According to SevenNet-l3i5 (machine-learned potential), Pd [Fm-3m] has a shear modulus (Hill average) of 53.12 GPa, a Young's modulus (Hill average) of 144.0 GPa, an elastic constant C11 of 204.0 GPa, an elastic constant C12 of 147.3 GPa, an elastic constant C44 of 80.80 GPa and a Poisson's ratio (Hill average) of 0.355. When it is measured, the shear modulus is 44.1 GPa (polycrystal, 293 K), the Young's modulus is 113 GPa (291 K), the C11 is 227.1 GPa (fcc, 298 K), the C12 is 173 GPa (single crystal, 298 K), the C44 is 71.2 GPa (fcc, 0 K) and the Poisson's ratio is 0.39 (polycrystal, 295 K).
At the PET-MAD-S 1.6 (machine-learned potential) level, CsCl-type CaPd [Pm-3m] shows a shear modulus (Hill average) of 23.87 GPa, a Young's modulus (Hill average) of 63.57 GPa, an elastic constant C11 of 91.83 GPa, an elastic constant C12 of 48.60 GPa, an elastic constant C44 of 25.50 GPa and a Poisson's ratio (Hill average) of 0.332.
According to PET-OMAD-S (machine-learned potential), Ge2Si [I41/amd] has a shear modulus (Hill average) of 43.02 GPa, a Young's modulus (Hill average) of 107.5 GPa, an elastic constant C11 of 137.0 GPa, an elastic constant C12 of 27.22 GPa, an elastic constant C13 of 50.76 GPa and an elastic constant C33 of 112.1 GPa.
According to GGA-PBEsol, CdSe2Sn [R-3m] has a shear modulus (Hill average) of 24.28 GPa, a Young's modulus (Hill average) of 64.54 GPa, an elastic constant C11 of 96.59 GPa, an elastic constant C12 of 46.03 GPa, an elastic constant C13 of 49.76 GPa and an elastic constant C33 of 82.54 GPa.
According to GGA-PBEsol, ordered Mg0.75Zn0.25O [Pm-3m] has a shear modulus (Hill average) of 111.5 GPa, a Young's modulus (Hill average) of 273.8 GPa, a highest zone-centre vibration of the computed cell of 516.7 cm⁻¹, an energy of mixing from MgO and ZnO in the Fm-3m structure of -6.070 meV/atom, a Poisson's ratio (Hill average) of 0.228 and a longitudinal speed of sound in a polycrystal of 8.438 km/s.
According to PET-OMAD-S (machine-learned potential), CuTlSe2 [I-42d] has a shear modulus (Hill average) of 18.04 GPa, a Young's modulus (Hill average) of 48.80 GPa, an elastic constant C11 of 67.55 GPa, an elastic constant C12 of 47.98 GPa, an elastic constant C13 of 48.95 GPa and an elastic constant C33 of 69.38 GPa.
At the PET-OMAD-S (machine-learned potential) level, wurtzite CdSe [P63mc] (at 1 GPa) shows a shear modulus (Hill average) of 13.39 GPa, a Young's modulus (Hill average) of 37.20 GPa, an elastic constant C11 of 73.89 GPa, an elastic constant C12 of 49.90 GPa, an elastic constant C13 of 42.29 GPa and an elastic constant C33 of 86.79 GPa. Measurements on CdSe (P63mc) at ambient pressure find a shear modulus of 15.29 GPa (polycrystal, 295 K, from pulse-echo speeds of sound), a Young's modulus of 41 GPa (polycrystal, 298 K), a C12 of 45.2 GPa and a C13 of 39.3 GPa (single crystal, 298 K). Measurements on CdSe (hexagonal, P63mc) at ambient pressure find a C11 of 74.1 GPa (single crystal, 298 K) and a C33 of 83.6 GPa (single crystal, constant electric field).
According to PET-OMAD-S (machine-learned potential), half-Heusler NiSbSc has a shear modulus (Hill average) of 62.87 GPa, a Young's modulus (Hill average) of 158.0 GPa, an elastic constant C11 of 197.1 GPa, an elastic constant C12 of 63.74 GPa, an elastic constant C44 of 60.45 GPa and a Poisson's ratio (Hill average) of 0.257.
According to SevenNet-l3i5+D3(BJ) (machine-learned potential), N2SiZn [R3m] has a shear modulus (Hill average) of 85.57 GPa, a Young's modulus (Hill average) of 224.2 GPa, an elastic constant C11 of 337.8 GPa, an elastic constant C12 of 133.9 GPa, an elastic constant C13 of 110.2 GPa and an elastic constant C33 of 386.2 GPa.
According to PET-OMAD-S (machine-learned potential), GaN2Y [P-4m2] has a shear modulus (Hill average) of 30.09 GPa, a Young's modulus (Hill average) of 84.06 GPa, an elastic constant C11 of 240.5 GPa, an elastic constant C12 of 70.75 GPa, an elastic constant C13 of 106.5 GPa and an elastic constant C33 of 177.7 GPa.
At the GGA-PBEsol level, AlBGa2N4 [P-42m] (+2.25% (001) biaxial strain) shows a shear modulus (Hill average) of 135.7 GPa, a Young's modulus (Hill average) of 333.8 GPa, an elastic constant C11 of 354.6 GPa, an elastic constant C12 of 119.6 GPa and an elastic constant C13 of 156.4 GPa.
At the PET-OMAD-S (machine-learned potential) level, MgZnO2 [P3m1] shows a shear modulus (Hill average) of 40.64 GPa, a Young's modulus (Hill average) of 110.3 GPa, an elastic constant C11 of 193.8 GPa, an elastic constant C12 of 111.8 GPa, an elastic constant C13 of 96.91 GPa and an elastic constant C33 of 165.2 GPa.
At the GGA-PBEsol level, wolframite-type O4ScTa [P2/c] shows a shear modulus (Hill average) of 74.42 GPa, a Young's modulus (Hill average) of 196.7 GPa, a highest zone-centre vibration of the computed cell of 818.3 cm⁻¹, a Poisson's ratio (Hill average) of 0.322, a longitudinal speed of sound in a polycrystal of 6.396 km/s and a transverse speed of sound in a polycrystal of 3.280 km/s.
According to GGA-PBEsol, cubic AsB has a shear modulus (Hill average) of 127.7 GPa, a Young's modulus (Hill average) of 294.2 GPa, an elastic constant C11 of 276.6 GPa, an elastic constant C12 of 72.98 GPa, an elastic constant C44 of 148.6 GPa and a highest zone-centre vibration of the computed cell of 728.4 cm⁻¹. Measurements on AsB (F-43m) find a shear modulus of 128 GPa (zincblende, single crystal, averaged), a Young's modulus of 388 GPa (cubic, single crystal), a C11 of 285 GPa (cubic, single crystal, 298 K), a C12 of 76 GPa (single crystal, 295 K, picosecond interferometry) and a C44 of 149 GPa (cubic, single crystal, 298 K).
According to SevenNet-0 (machine-learned potential), AuBiIn [P4/nmm] has a shear modulus (Hill average) of 7.07 GPa, a Young's modulus (Hill average) of 20.22 GPa, an elastic constant C11 of 61.78 GPa, an elastic constant C12 of 45.29 GPa, an elastic constant C13 of 41.19 GPa and an elastic constant C33 of 60.07 GPa.
According to GGA-PBEsol, Al2GaP2Sb [P3m1] has a shear modulus (Hill average) of 36.87 GPa, a Young's modulus (Hill average) of 93.95 GPa, an elastic constant C11 of 121.2 GPa, an elastic constant C12 of 45.21 GPa, an elastic constant C13 of 37.16 GPa and an elastic constant C33 of 142.8 GPa.